DFT results

We ran r²SCAN on Tl3Mg2Cl7 (space group #65) and found that its r2SCAN Eg w/o SOC is 3.96 eV.
We ran r²SCAN on Na14Cd2O9 (space group #147) and found that its r2SCAN Eg w/o SOC is 1.97 eV.
We ran r²SCAN on YAgCr2O8 (space group #82) and found that its r2SCAN Eg w/o SOC is 1.44 eV.
When K3(B12H12)Br (space group #166) is calculated with r²SCAN, the r2SCAN Eg w/o SOC is 5.50 eV.
When K3Tl3ZrO8 (space group #166) is calculated with r²SCAN, the r2SCAN Eg w/o SOC is 1.36 eV.
When AgBiOTe (space group #129) is calculated with r²SCAN, the r2SCAN Eg w/o SOC is 0.33 eV.
We ran r²SCAN on SrVF7 (space group #11) and found that its r2SCAN Eg w/o SOC is 2.66 eV.
When BiCdBr (space group #8) is calculated with r²SCAN, the r2SCAN Eg w/o SOC is 0.71 eV.
When TlBS3 (space group #9) is calculated with r²SCAN, the r2SCAN Eg w/o SOC is 1.90 eV.
We ran r²SCAN on SrCe(AsO4)2 (space group #82) and found that its r2SCAN Eg w/o SOC is 1.58 eV.
We ran r²SCAN on BaZnSnF6 (space group #143) and found that its r2SCAN Eg w/o SOC is 4.65 eV.
We ran r²SCAN on magnesium scandium sulfide (space group #62) and found that its r2SCAN Eg w/o SOC is 2.08 eV. Experiment gives MgSc2S4 (Fd-3m) a band gap of 3.0 eV (powder, 300 K, optical).
We ran r²SCAN on Rb2AsBr5 (space group I4mm) and found that its r2SCAN Eg w/o SOC is 2.79 eV.
We ran r²SCAN on SnTaV3O12 (space group #161) and found that its r2SCAN Eg w/o SOC is 3.00 eV.
When CuPS3 (space group #12) is calculated with r²SCAN, the r2SCAN Eg w/o SOC is 0.83 eV. In the lab, CuPS3 (P42/mnm) shows a band gap of 2.2 eV (298 K, UV-vis diffuse reflectance).
We ran r²SCAN on C12H12Cl2N2Zn (space group P21/m) and found that its r2SCAN Eg w/o SOC is 3.06 eV.
When Li2Cr2O7·2H2O (space group #9) is calculated with r²SCAN, the r2SCAN Eg w/o SOC is 3.06 eV.
When CuScOS (space group P4/nmm) is calculated with r²SCAN, the r2SCAN Eg w/o SOC is 1.83 eV.
When C14H10Br2HgN4S2 (space group #15) is calculated with r²SCAN, the r2SCAN Eg w/o SOC is 2.95 eV.
We ran r²SCAN on ZrH2Te (space group #160) and found that its r2SCAN Eg w/o SOC is 0.43 eV.
We ran r²SCAN on Tl2MgBrCl3 (space group #71) and found that its r2SCAN Eg w/o SOC is 3.84 eV.
When Cu2InVS4 (space group Ama2) is calculated with r²SCAN, the r2SCAN Eg w/o SOC is 1.26 eV.
We ran r²SCAN on clinohedrite (CaZnSiO4·H2O) and found that its r2SCAN Eg w/o SOC is 4.34 eV.
When C15H10N2S (space group #2) is calculated with r²SCAN, the r2SCAN Eg w/o SOC is 2.75 eV.